Computed values

DFT-r2SCAN predicts that a (11-20)-oriented SnPb2SeTe2 surface (P3m1) (6.7 Å film) has an ionization energy of 4.67 eV.

DFT-HSE06 gives Si incorporated on the P sublattice (SiP) in Al5GaPAs5 (Pmm2) (1 in 4) a theoretical widest gap near the Fermi level of 1.674 eV and a theoretical gap between filled and empty levels of 0.000 eV.

vdW-DF2 predicts that Ge incorporated on the Si sublattice (Ge(Si)) (5-fold site) in Ir4VLa2Si3 (P-4m2) (1 in 9) has a density of states within about 0.4 eV of the Fermi level of 0.682 states/eV per atom, a spin polarisation near the Fermi level of -3.32 % and a largest spin moment on one atom of 0.511 μB.

DFT-PBEsol predicts that Y2NBi (P4/nmm) (remark: without LO-TO splitting) has a highest zone-center phonon of 504 cm⁻¹.

DFT-HSE06 predicts that a neutral Al-on-P antisite defect (AlP) in Al2In2PAs3 (Amm2) (32-atom cell, from the pure elements) (remark: doubtful: it includes the strain energy of another functional's geometry) has a formation energy of 3.35 eV.

MVS gives Pb substituting for Ag in AgAlS2 (P3m1) (1 in 9) a theoretical widest gap near the Fermi level of 1.751 eV and a theoretical gap between filled and empty levels of 0.000 eV. Experimentally, undoped AgAlS2 (I-42d) has a band gap of 3.13 eV (single crystal, room-temperature gap).

vdW-DF2 predicts that Ga incorporated on the Pd sublattice (GaPd) in CoPdO2 delafossite (1 in 7) has a density of states within about 0.4 eV of the Fermi level of 0.304 states/eV per atom.

HSE12 predicts that ReRb2I6 (Fm-3m) (remark: not the ground state) has a largest spin moment on one atom of 2.474 μB.

AM05 predicts that a (10-10)-oriented InCuLa surface (P-62m) (19.3 Å film) has a work function of 2.15 eV.

PET-OMat-S (machine-learned potential) predicts that a neutral N interstitial in Ta4CN (C2/m) (36-atom cell, from the pure elements) has a formation energy of -1.33 eV.

HSEsol gives the (11-20) surface of Au3In3Sb (R-3) (8.3 Å film) (remark: doubtful: it includes the strain energy of another functional's geometry) a surface energy of 0.35 J/m².

PET-OMat-S (machine-learned potential) gives Ni2Pd (P-3m1) a volume of 12.5 Å³ per atom.

SOGGA11 gives Sn incorporated on the In sublattice (SnIn) in In2CoTi6 (P-62m) (1 in 6) a substitution energy of -1.03 eV.

TASK predicts that a (10-10)-oriented Al3PdCa3Ge2 surface (P-62m) (18.0 Å film) has a theoretical band gap of 0.00 eV.

PET-OMAD-S (machine-learned potential) gives In3Al3P2As3Sb (Pmm2) a volume of 25.4 Å³ per atom.

DFT-HSE06 predicts that PbHfCa2O6 (P21/c) has a theoretical band gap of 4.05 eV.

DFT-PBEsol predicts that Hg incorporated on the Ag sublattice (HgAg) (8-fold site) in AlZnAg2F7 (Imma) (1 in 8) (remark: doubtful) has a net spin moment of the cell of 0.083 μB and a largest spin moment on one atom of 0.029 μB.

DFT (LDA) predicts that Al3AgLa12 (P4/mmm) has a density of states within about 0.4 eV of the Fermi level of 1.305 states/eV per atom.

r²SCAN+D3(BJ) gives a neutral Se monovacancy (VSe) (site 3 of 8) in In6SSe8 (Cm) (45-atom cell) a largest shift of a host atom of 1.262 Å.

DFT-HSE06 gives a neutral Al-on-Ir antisite (site 3 of 3) in La2Ir4AlSn3 (P-4m2) (30-atom cell) a density of states within about 0.4 eV of the Fermi level of 0.407 states/eV per atom.

DFT-HSE06 predicts that a (311)-oriented simple cubic Po surface (6.0 Å film) (remark: doubtful) has a theoretical band gap of 0.23 eV. In the lab, bulk Po (Pm-3m) shows a band gap of 0 eV (metallic, no gap).

SevenNet-l3i5 (machine-learned potential) gives Al3V2 (P4/m) a shear modulus (Hill average) of 31.09 GPa, a Young's modulus (Hill average) of 86.40 GPa, an elastic constant C11 of 166.6 GPa, an elastic constant C12 of 116.0 GPa, an elastic constant C13 of 115.2 GPa and an elastic constant C33 of 150.7 GPa.

DFT-HSE06 gives the (001) surface of HgSn3SbAs (P21/m) (8.9 Å film) (remark: doubtful: it includes the strain energy of another functional's geometry) a surface energy of 0.30 J/m².

SevenNet-l3i5 (machine-learned potential) gives a neutral Cu monovacancy (VCu) (next to 8 Cu and 4 Pt) in Cu2PtFe (P4mm) (32-atom cell, from the pure elements) (remark: doubtful: it relaxed to a cell whose proportions differ from the given one's by over 8%) a formation energy of 1.15 eV.

r²SCAN+rVV10 gives the (110) surface of Ti5Ni3 (P4/mmm) (6.3 Å film) a work function of 3.98 eV.

DFT-HSE06 predicts that a (110)-oriented Rh2MgSi surface (Fm-3m) (4.2 Å film) (remark: doubtful) has a density of states within about 0.2 eV of the Fermi level of 0.358 states/eV per atom.

optPBE-vdW gives Al5Ni2CoRu2 (P4/mmm) a density of states within about 0.4 eV of the Fermi level of 0.483 states/eV per atom, a spin polarisation near the Fermi level of 3.82 % and a largest spin moment on one atom of 0.460 μB.

DFT-HSE06 predicts that a neutral Sc monovacancy (VSc) in Zn3Pd2Sc3 (P-62m) (24-atom cell, from the pure elements) (remark: doubtful: it includes the strain energy of another functional's geometry) has a formation energy of 2.50 eV.

DFT-PBEsol predicts that the (110) surface of Ca4YSe5 (I4/mmm) (11.6 Å film) has a work function of 2.59 eV.

MACE-MPA-0 (machine-learned potential) predicts that the (100) surface of SrNi2P2 (I4/mmm) (3.9 Å film) has a surface energy of 0.84 J/m².

DD-PBE0 predicts that Bi substituting for Si in Mg4TiSiO8 (C2/m) (1 in 4) (remark: doubtful) has a theoretical widest gap near the Fermi level of 2.168 eV.

DFT (LDA) gives Mn incorporated on the Co sublattice (MnCo) in CoIrSrSi2 (I-4m2) (1 in 5) (remark: doubtful: it includes the strain energy of another functional's geometry) a substitution energy of 0.82 eV.